Crystal	Symmetry	System	Method	Remark	Result	lab value
bcc Ta	-	-	revPBE	-	electronic density of states near the Fermi level (within about 0.2 eV) 1.367 states/eV per atom; Fermi-surface average of v_F 5.760 10⁵ m/s; shear modulus (VRH average) 64.94 GPa; isotropic Young's modulus in the Voigt–Reuss–Hill (VRH) scheme 174.8 GPa; elastic tensor component C11 256.1 GPa; elastic tensor component C12 155.3 GPa	shear modulus = 69 GPa (0 K), Young's modulus = 186 GPa (bulk), C11 = 263.9 GPa (bcc, single crystal), C12 = 161 GPa (bcc)
SnPtSe4	#10	(100) biaxial strain, ε_∥ = +1%, ε_⊥ = 0	rev-vdW-DF2	-	electronic density of states near the Fermi level (within about 0.2 eV) 0.100 states/eV per atom; strain-induced change in total energy 2.280 meV atom⁻¹; ⟨σ_∥⟩ (tension positive) 1.598 GPa	-
rock-salt HfC	#225	(110) biaxial strain, ε_∥ = +3%, ε_⊥ = 0	AM05	-	electronic density of states near the Fermi level (within about 0.2 eV) 0.148 states/eV per atom	-
SrNi2As2	#129	-	PBEsol	-	electronic density of states near the Fermi level (within about 0.2 eV) 0.643 states/eV per atom	-
α-Ti	P63/mmc	+1.6% biaxial strain in the (0001) plane	r²SCAN	-	electronic density of states near the Fermi level (within about 0.2 eV) 0.843 states/eV per atom; Fermi-surface average of v_F 3.370 10⁵ m/s	-
La2Co2AlAs	#99	(001) biaxial strain, ε = +1.5%	PBEsol	-	electronic density of states near the Fermi level (within about 0.2 eV) 0.685 states/eV per atom; spin polarization around the Fermi energy 5.16 %; maximum site-projected spin moment 0.694 μB	-
L12 Cu3Ag	Pm-3m	-2% biaxial strain in the (001) plane	TPSS	-	electronic density of states near the Fermi level (within about 0.2 eV) 0.273 states/eV per atom; strain-induced change in total energy 7.399 meV atom⁻¹; ⟨σ_∥⟩ (tension positive) -3.660 GPa	-
B2 VFe	-	-	PBEsol	-	electronic density of states near the Fermi level (within about 0.2 eV) 1.325 states/eV per atom; Fermi-surface average of v_F 2.823 10⁵ m/s; spin polarization around the Fermi energy 60.98 %; shear modulus (VRH average) 61.86 GPa; isotropic Young's modulus in the Voigt–Reuss–Hill (VRH) scheme 170.6 GPa; elastic tensor component C11 298.7 GPa	shear modulus = 65.6 GPa (ultrasonic pulse-echo)
W2NbCN2	#156	-	PW91	-	electronic density of states near the Fermi level (within about 0.2 eV) 0.338 states/eV per atom	-
LaNi3B2	#191	with the lattice vectors of LaRh3B2	PBEsol	-	electronic density of states near the Fermi level (within about 0.2 eV) 0.825 states/eV per atom; maximum site-projected spin moment 0.000 μB	-
MnFePd	#156	-	RPBE	-	electronic density of states near the Fermi level (within about 0.2 eV) 1.212 states/eV per atom; Fermi-surface average of v_F 3.253 10⁵ m/s	-
CrRbO2	#166	at 10 GPa	vdW-DF-cx	-	electronic density of states near the Fermi level (within about 0.2 eV) 0.310 states/eV per atom; Fermi-surface average of v_F 2.193 10⁵ m/s; spin polarization around the Fermi energy 61.67 %; maximum site-projected spin moment 2.783 μB	-
Li3Hg	#225	-	PBE+D3(BJ)	-	electronic density of states near the Fermi level (within about 0.2 eV) 0.394 states/eV per atom; Fermi-surface average of v_F 8.221 10⁵ m/s	-
HfW2	Fd-3m	on the lattice of HfV2	PBEsol	-	electronic density of states near the Fermi level (within about 0.2 eV) 0.404 states/eV per atom	-
CoAl	#166	+0.75% axial strain in the [11-20] direction	PBE	-	electronic density of states near the Fermi level (within about 0.2 eV) 0.861 states/eV per atom; Fermi-surface average of v_F 3.543 10⁵ m/s; spin polarization around the Fermi energy -29.99 %; maximum site-projected spin moment 0.683 μB	-
Ti2Ag	#139	at 1.5 GPa	PBE	doubtful: the average over energy may be far from the value at the Fermi level itself, and can even change the other way	electronic density of states near the Fermi level (within about 0.2 eV) 0.734 states/eV per atom	-